Simulation summary

Task: estimate the DFT (PBEsol) result for cubic Hf3NbRh12 (Im-3m) (at p = 6 GPa).
Answer: volume 14.3 Å^3/atom

Task: estimate the PET-OMat-S (machine-learned potential) result for scheelite-type BaWO4 (I4_1/a) (-0.75% (001) biaxial strain).
Answer: volume 17.5 Å^3/atom

Q: What does HSE06 hybrid DFT give for orthorhombic Sr2TaNO3 (Immm) (at p = 8 GPa)?
A: The volume is 14.0 Å^3/atom.

Q: What does rev-vdW-DF2 give for monoclinic Mo3ReS6Te2 (Cm)?
A: The volume is 19.9 Å^3/atom.

Task: estimate the vdW-DF-cx result for chalcopyrite CuBSe2 (I-42d) (-3% (001) biaxial strain).
Answer: volume 16.2 Å^3/atom

Task: estimate the r2SCAN meta-GGA result for rhombohedral AlH3 (R-3c).
Answer: volume 8.3 Å^3/atom
In the lab, AlH3 (Pnnm) shows a volume of 9.52 Å³/atom (293 K, diffraction).

Q: What does r2SCAN meta-GGA give for hexagonal YRh6Ge4 (P-6m2)?
A: The volume is 15.4 Å^3/atom.

Task: estimate the DFT (PBEsol) result for Ag2HgSnS2Te2 (Aem2).
Answer: volume 28.1 Å^3/atom

Task: estimate the DFT (PBEsol) result for monoclinic Pb2MgCdSn2Se6 (C2) (-1.5% (010) biaxial strain).
Answer: volume 25.0 Å^3/atom

Task: estimate the DFT (PBEsol) result for cubic NiSe2 (Pa-3).
Answer: volume 16.5 Å^3/atom
Experimentally, it has a volume of 17.67 Å³/atom (diffraction).

Q: What does r2SCAN meta-GGA give for orthorhombic LuScSi2 (Amm2)?
A: The volume is 19.0 Å^3/atom.

Task: estimate the r2SCAN-L result for monoclinic CaMg5Se6 (C2/m) (-0.8% (100) biaxial strain).
Answer: volume 20.9 Å^3/atom

Task: estimate the rSCAN result for rock-salt YSe (at p = 4.5 GPa).
Answer: volume 22.6 Å^3/atom
Experimentally, YSe (Fm-3m) at ambient pressure has a volume of 23.19 Å³/atom (diffraction).

Q: What does SevenNet-0 (machine-learned potential) give for tetragonal Ta4V2FeRu (P4/mmm)?
A: The volume is 15.5 Å^3/atom.

Q: What does DFT (PBEsol) give for Ni (Fm-3m) (-1.5% uniaxial strain along [111])?
A: The volume is 10.3 Å^3/atom.
Experimentally, unstrained Ni (Fm-3m) has a volume of 10.94 Å³/atom (diffraction).

Task: estimate the HSE06 hybrid DFT result for hexagonal BaAl2Ga2O7 (P6_3/m) (at p = 4.5 GPa).
Answer: volume 11.9 Å^3/atom

Q: What does r2SCAN meta-GGA give for Ba6SiGeO2 (I-42m)?
A: The volume is 30.8 Å^3/atom.

Task: estimate the r2SCAN meta-GGA result for orthorhombic MnTe5 (Cmmm) (remark: not the ground state).
Answer: volume 32.0 Å^3/atom

Task: estimate the CHGNet 0.3.0 (machine-learned potential) result for rhombohedral CuCo2IO6 (R3).
Answer: volume 10.9 Å^3/atom

Task: estimate the r2SCAN meta-GGA result for tetragonal Nb7Ge (I4/mmm) (-1.5% uniaxial strain parallel to [110]).
Answer: volume 17.6 Å^3/atom

Q: What does DFT (PBEsol) give for triclinic Zn3CdSi4As6Sb2 (P1)?
A: The volume is 23.4 Å^3/atom.

Q: What does DFT-LDA give for trigonal HgSnS (P3m1)?
A: The volume is 23.3 Å^3/atom.

Task: estimate the DFT (PBEsol) result for rhombohedral NaCu3S2 (R-3m).
Answer: volume 16.2 Å^3/atom

Q: What does r2SCAN meta-GGA give for tetragonal SrZrO3 (I4/mcm) (at 3 GPa)?
A: The volume is 13.7 Å^3/atom.
As measured, SrZrO3 (Pnma) at ambient pressure has a volume of 13.79 Å³/atom (diffraction).

Task: estimate the PET-OMat-S (machine-learned potential) result for half-Heusler ErNiSb (F-43m).
Answer: volume 20.9 Å^3/atom
As measured, it has a volume of 20.55 Å³/atom (diffraction).

Q: What does DFT (PBEsol) give for trigonal In5GaN3As3 (P3m1) (at p = 10 GPa)?
A: The volume is 15.5 Å^3/atom.

Q: What does r2SCAN+D3(BJ)-ATM give for cubic Cu3N (+0.8% (110) biaxial strain)?
A: The volume is 13.5 Å^3/atom.
When unstrained Cu3N (Pm-3m) is measured, the volume is 13.87 Å³/atom (diffraction).

Task: estimate the HSE06 hybrid DFT result for trigonal Al2MoO6 (P-31m).
Answer: volume 9.2 Å^3/atom

Task: estimate the DFT (PBEsol) result for monoclinic Cu5Si (C2/m).
Answer: volume 11.4 Å^3/atom

Q: What does r2SCAN meta-GGA give for tetragonal RbZn4As3 (P4/mmm)?
A: The volume is 22.4 Å^3/atom.
Experiment gives RbZn4As3 (P4/mmm) a volume of 22.52 Å³/atom (200 K, diffraction).

Q: What does rev-vdW-DF2 give for HgCdSTe (R3m) (+1% biaxial strain in the (0001) plane)?
A: The volume is 31.7 Å^3/atom.

Task: estimate the r2SCAN meta-GGA result for DyNiSb (F-43m).
Answer: volume 21.2 Å^3/atom
Experimentally, it has a volume of 20.92 Å³/atom (diffraction).